Simulation summary

Formula	Symmetry	Case	lab value	Functional	Calculated Eg^dir [eV]
Cd2ZnSe3	-	film with its surfaces parallel to the (110) planes, thickness ≈ 8 Å, indexed as {21-30} in the underlying hexagonal cell, S substituted for the outermost Se	-	HSE12	3.042
Ca6Sn2O	Fm-3m	-	-	hybrid DFT (HSE06)	0.800
CdCN2 (110)	I-42d	t_film = 10.3 Å	-	WC	2.852
BaCrO4 (110)	I41/amd	t_film = 5.6 Å	bulk BaCrO4 (Pnma): band gap 2.63 eV (powder, UV-visible diffuse reflectance)	HSE12	4.825
BaSO4	Pnma	(100) surface, 8.8 Å film	-	DFT (PBEsol)	4.914
In2Al3N5	C2	-	-	HISS	3.829
NaAlSe2 (100)	I4/mcm	t_film = 7.5 Å	-	HISS	3.963
KAg2VO4	I-42m	(100) surface, 8.7 Å film	-	r2SCAN+D3(BJ)-ATM	1.370
BaTeI (010)	Immm	t_film = 9.7 Å	-	HSE12	2.271
NaLuSe2 (11-20)	R-3m	t_film = 8.0 Å	-	sX-LDA	2.646
RaFAt	P4/nmm	(100) surface, 9.6 Å film	-	hybrid DFT (HSE06)	3.589
Zn2CdS3 (110)	Cmc21	t_film = 11.7 Å	-	HSE06@PBE	3.177
MgYAlGe2 (11-20)	P3m1	t_film = 4.2 Å	-	DFT (r2SCAN)	1.002
GaAlSeS	P3m1	2D sheet, 1L nanosheet	-	r2SCAN+D3(BJ)	3.087
Zn2CdTe3	Cmc21	(100) surface, 19.7 Å film	-	HISS	2.634
HfS2 (001)	Fd-3m	t_film = 10.2 Å	-	hybrid DFT (HSE06)	1.695
ScSbTe (001)	Pnma	t_film = 14.5 Å	-	HSEsol	0.687
GeS (11-20)	R3m	t_film = 11.3 Å	bulk GeS (Pnma): smallest direct gap 1.7 eV (single crystal, 20 K, photoreflectance)	DFT (LDA)	0.896
MgAg2TeSe4 (110)	Imma	t_film = 5.6 Å	-	v2-sregTM	1.031
VMnAl2	F-43m	-	-	DFT (LDA)	0.553
IrAsTe	P21/c	(100) surface, 12.4 Å film	-	DFT (LDA)	0.564
Cu2ZnCl4 (101)	I-42m	t_film = 14.2 Å	-	hybrid DFT (HSE06)	3.381
LiSn3BiTe5 (11-20)	R3m	t_film = 4.4 Å	-	hybrid DFT (HSE06)	1.601
ScCuSSe (100)	C2/m	t_film = 6.2 Å	-	DFT (r2SCAN)	0.995